Calculations on cubic TiSi [F-43m] (12 GPa) with r2SCAN yield a volume of 21.1 Å³/atom.

Calculations on hexagonal FeCo [P-6m2] with PBEsol (remark: doubtful: a missing or small moment may come from starting with too little spin, or none) yield a density of states within about 0.2 eV of the Fermi level of 1.737 states/eV per atom and a mean Fermi velocity of 2.552 10⁵ m/s.

With rev-vdW-DF2, we obtain for CdI2-type MnI2 (6 GPa) (remark: not the ground state) a lowest optical phonon at the zone centre (negative if imaginary) of 83.65 cm⁻¹.

With PBEsol, we obtain for trigonal Ge5Si3 [P3m1] (+3.6% uniaxial deformation along [1-100]) (remark: without LO-TO splitting) a highest zone-center phonon of 460 cm-1.

Calculations on TiGeSi2O8 [Immm] (+2% biaxial strain in the (100) plane, other dimensions held) with rigid-ion Morse (force field) yield an energy relative to the unstrained cell of 12.65 meV/atom and a mean in-plane stress, positive in tension of 10.33 GPa.

Calculations on monoclinic Sc4AsN3 [Cm] with PBEsol yield an electron effective mass of 0.83 m_e.

With LDA+U, we obtain for rhombohedral AlRuBi2O6 [R-3] a magnetic moment of 0.10 μB/atom.

With r2SCAN, we obtain for rhombohedral NbTa2N3 [R32] (under biaxial strain of -0.8% in the (10-10) plane) a volume of 10.7 Å³/atom.

With PET-OMat-S (machine-learned potential), we obtain for MgIn2TiN4 [P-6m2] a formation energy of -0.43 eV/atom.

Calculations on monoclinic Ti2ZrGeO8 [P2] (+3% uniaxial deformation along [010]) with GLLB-SC yield an electron effective mass of 1.62 m_e.

Calculations on VCrMo2N4 [P-3m1] (-2.4% biaxial strain in the (0001) plane) with PBE (remark: doubtful) yield a strain normal to the (0001) plane of 1.241 %.

With HSE06@PBE, we obtain for GaAlSb2 [P3m1] (+0.5% uniaxial strain along [1-100]) a calculated band gap of 0.79 eV.

With r2SCAN, we obtain for cubic ZrHfSrBaO6 [F-43m] (ε_biax = +2% in the (001) plane, all other strains zero) an energy relative to the unstrained cell of 13.78 meV/atom and a mean in-plane stress, positive in tension of 7.635 GPa.

With WC, we obtain for zinc-blende ZnTe a volume of 29.0 Å³/atom. Experiment gives it a volume of 28.22 Å³/atom (diffraction).

Calculations on cubic Ni [Fm-3m] with rSCAN yield a volume of 10.5 Å³/atom. When it is measured, the volume is 10.94 Å³/atom (293 K, diffraction).

With PBE, we obtain for tetragonal RuZrSr2O6 [I4/m] (-2% uniaxial deformation along [001]) a mean transverse strain of 0.551 %.

With PBEsol, we obtain for orthorhombic NbTaC2 [Pmm2] (with the lattice vectors of TaNbN2) a density of states within about 0.2 eV of the Fermi level of 0.712 states/eV per atom and a mean Fermi velocity of 4.009 10⁵ m/s.

With PBE, we obtain for Fe2O3 [R-3c] (-3% uniaxial strain along [0001], other dimensions held) a density of states within about 0.2 eV of the Fermi level of 0.767 states/eV per atom, a spin polarisation near the Fermi level of -99.68 %, a largest spin moment on one atom of 0.936 μB and a uniaxial stress, positive in tension of -11.83 GPa. Experiment gives unstrained Fe2O3 (hematite, R-3c) an ordered moment of 4.9 μB (for Fe, bulk).

With PBEsol, we obtain for an isolated sheet of W2Se3S (biaxial in-plane strain ε = +1%) (remark: doubtful) an ionization potential of 5.47 eV.

With PBE, we obtain for HfNbN2 [P-6m2] (+0.5% biaxial strain in the (0001) plane) a lattice constant a of 3.068 Å, a lattice constant c of 5.546 Å, a density of 10.99 g/cm³, a mean distance to the nearest neighbour of 2.238 Å, a shortest distance from Hf to its first shell of neighbours of 2.273 Å and a longest distance from Hf to its first shell of neighbours of 2.273 Å.

With r2SCAN, we obtain for trigonal AlBN2 [P3m1] (5 GPa) a hole mass (harmonic mean over directions) of 0.864 m_e.

Calculations on trigonal Ti3Sr2BaO9 [P-3m1] (ε_biax = +2.25% in the (0001) plane, all other strains zero) with SevenNet-l3i5 (machine-learned potential) yield an energy relative to the unstrained cell of 15.12 meV/atom and a mean in-plane stress, positive in tension of 8.204 GPa.

With PBEsol, we obtain for rhombohedral FeBiO3 (10 GPa) a lowest optical phonon at the zone centre (negative if imaginary) of 106.5 cm⁻¹.

With GFN1-xTB (tight binding), we obtain for In4PAs3 [Pmm2] (-1.2% biaxial strain in the (001) plane) an energy relative to the unstrained cell of 1.284 meV/atom and a mean in-plane stress, positive in tension of -0.628 GPa.

With PBE, we obtain for monoclinic AlGa2As3 [Cm] a formation energy of -0.38 eV/atom.

With LAK, we obtain for tetragonal Cd2AgCCl [P4/mmm] a calculated smallest direct gap of 1.255 eV.

Calculations on trigonal Mn2ScSb2 [P-3m1] (under biaxial strain of -1.2% in the (0001) plane) with PW91 yield a magnetic moment of 0.00 μB/atom.

Calculations on tetragonal Zr3GeO8 [P-4m2] with LAK yield a calculated band gap of 1.75 eV.

With PBEsol, we obtain for orthorhombic Zr2LaNaO6 [Imm2] a formation energy of -3.26 eV/atom.

With PET-OMat-S (machine-learned potential), we obtain for trigonal MnMgTe2 [P-3m1] (remark: not the ground state) an elastic constant C44 of 17.52 GPa, a Poisson's ratio (Hill average) of 0.312, a longitudinal speed of sound in a polycrystal of 3.707 km/s, a transverse speed of sound in a polycrystal of 1.936 km/s and an elastic Debye temperature of 218.3 K.

With PBE, we obtain for orthorhombic RuTiO4 [Cmmm] (under biaxial strain of -3% in the (100) plane) a volume of 10.3 Å³/atom.

With GW (G0W0@PBE), we obtain for wurtzite InP a calculated smallest direct gap of 1.055 eV. Measurements on InP (P63mc) find a band gap of 1.42 eV (nanostructure, 300 K, photoluminescence).